{"compound": "CdFeF4", "space_group": "I4/mcm", "method": "r2SCAN+U", "theoretical least direct gap [eV]": 1.88}
{"compound": "LiCaP", "space_group": "Pnma", "method": "HSE06 hybrid DFT", "magnetic moment [μB per atom]": 0.00}
{"compound": "rhombohedral HfOSe", "space_group": "R-3m, No. 166", "method": "r2SCAN+rVV10", "density [g/cm³]": 8.57, "energy above competing phases [meV/atom]": 76, "cohesive energy [eV/atom]": 6.71}
{"compound": "RbIrSe2", "space_group": "R-3m", "method": "DFT (PBE)", "volume [Å³ per atom]": 24.6}
{"compound": "tetragonal lithium zinc indium selenide (LiZn2InSe4)", "space_group": "P-42m, No. 111", "method": "G0W0 with the Wannier-Mott model (from r2SCAN)", "energy of the lowest direct exciton by G0W0 and the Bethe-Salpeter equation [eV]": 2.55}
{"compound": "tetragonal sodium iridium arsenide (NaIr2As2)", "space_group": "I4/mmm, No. 139", "method": "r2SCAN meta-GGA", "formation energy [eV per atom]": -0.43}
{"compound": "Bi2O3", "space_group": "R32", "method": "DFT (PBE)", "formation energy [eV per atom]": -1.04, "measured": "Bi2O3 (P21/c): formation enthalpy -577 kJ/mol (298 K)"}
{"compound": "LiYbSb", "space_group": "F-43m", "method": "r2SCAN meta-GGA", "magnetic moment [μB per atom]": 0.00}
{"compound": "tetragonal K5SbTe", "space_group": "P4/mmm, No. 123", "method": "DFT (PBE)", "density [g/cm³]": 2.49, "energy above competing phases [meV/atom]": 27, "cohesive energy [eV/atom]": 2.01}
{"compound": "orthorhombic rubidium hydroxide (RbOH)", "space_group": "Cmc2_1, No. 36", "method": "HSE06 hybrid DFT", "theoretical least direct gap [eV]": 5.43}
{"compound": "tetragonal cadmium uranium fluoride (Cd2UF7)", "space_group": "I4/mmm, No. 139", "method": "r2SCAN meta-GGA", "magnetic moment [μB per atom]": 0.00}
{"compound": "cubic Ca-Pd-Pb compound Ca2PdPb", "space_group": "Fm-3m, No. 225", "method": "DFT (PBE)", "density [g/cm³]": 6.27, "energy above competing phases [meV/atom]": 73, "cohesive energy [eV/atom]": 3.16, "states at Fermi level [per eV per atom]": 0.59}
{"compound": "MgMn(HF2)2F2", "space_group": "P21/c", "method": "r2SCAN+U", "density [g/cm³]": 2.75, "energy above competing phases [meV/atom]": 57}
{"compound": "Sr2Co2O5", "space_group": "Ima2", "method": "r2SCAN+U", "density [g/cm³]": 5.24}
{"compound": "tetragonal ordered InSb0.25P0.75", "space_group": "I-42m, No. 121", "method": "r2SCAN meta-GGA", "theoretical least direct gap [eV]": 0.60}
{"compound": "β-copper pyrophosphate", "method": "vdW-DF3-opt2", "volume [Å³ per atom]": 11.2, "measured": "volume 10.91 Å³/atom (diffraction)"}